Computed values

Compound	Space group	System	Method	Remark	Magnetic moment [μB per atom]	experimental value
Ni₈ZnSi₂(001) surface	Immm	film 5.3 angstroms in thickness	DFT-r2SCAN	-	0.25	-
Pt₄NiAu(110) surface	P4/mmm	film 7.8 angstroms in thickness	DFT-r2SCAN	-	0.32	-
CoPt3	R-3m	-	DFT-PBEsol	-	0.70	Co0.25Pt0.75 (Pm-3m): saturation moment per atom 0.7 μB
Mn₃Co₄Ga	I4/mmm	-	DFT-PBEsol	-	1.50	-
Co2Ag3Al3	Cm	-	DFT-HSE06	-	0.39	-
ScMnPb	P4/nmm	-	DFT-r2SCAN	-	1.29	-
W₂Fe₃Si(101̄0) surface	P6₃/mmc	film 8.1 angstroms in thickness	DFT-r2SCAN	-	1.27	-
FeCo₅Al₆(010) surface	Cmmm	film 6.0 angstroms in thickness	DFT-PBEsol	-	0.24	-
Fe₂Pt₃Al(010) surface	Cmmm	film 17.5 angstroms in thickness	DFT-HSE06	-	1.21	-
cobalt	-	(0001) surface slab, about 10 Å thick, with iron in place of the outermost cobalt	DFT (LDA)	-	1.84	-
BaMnCoP₂(100) surface	I4̄m2	film 3.8 angstroms in thickness	DFT-PBEsol	-	0.75	-
TlCdCrCl₆(112̄0) surface	P312	film 9.7 angstroms in thickness	DFT-HSE06	-	0.33	-
RhCo₃(311) surface	Pm3̄m	film 6.5 angstroms in thickness	DFT-HSE06	-	1.79	-
Fe	Fm-3m	(001) surface, 3.4 Å film	DFT (LDA)	doubtful	2.63	-
Rb₂MnF₅	P4/mmm	-	DFT-r2SCAN	not the ground state	0.50	-
K2PuCl6	C2/m	(001) surface, 12.0 Å film	HISS	-	0.44	-
MnIr₃	P6₃/mmc	-	DFT-r2SCAN	not the ground state	0.60	-
TlAgMnSnBr₆	R3	-	PBEsol+SOC	-	0.50	-
Fe₃Co₂	I4/mmm	-	BEEF-vdW	-	2.27	-
Ba₂CoN₂	-	(001) surface slab, roughly 13 angstroms thick, using the ordered phase's crystallographic axes	DFT-HSE06	-	0.20	-
Mn₂Pt₆Ni(001) surface	Fmmm	film 11.6 angstroms in thickness	DFT-r2SCAN	not the ground state	1.16	-
NiGaF₆(101̄0) surface	R3̄	film 4.2 angstroms in thickness	DFT-HSE06	-	0.29	-
U₂ReAl₃	P6₃/mmc	-	LDA (VWN)	-	0.55	-
Fe3Ni2	Pmna	-	DFT (LDA)	-	1.67	Fe0.6Ni0.4 (alloy, Fm-3m): saturation moment per atom 1.82 μB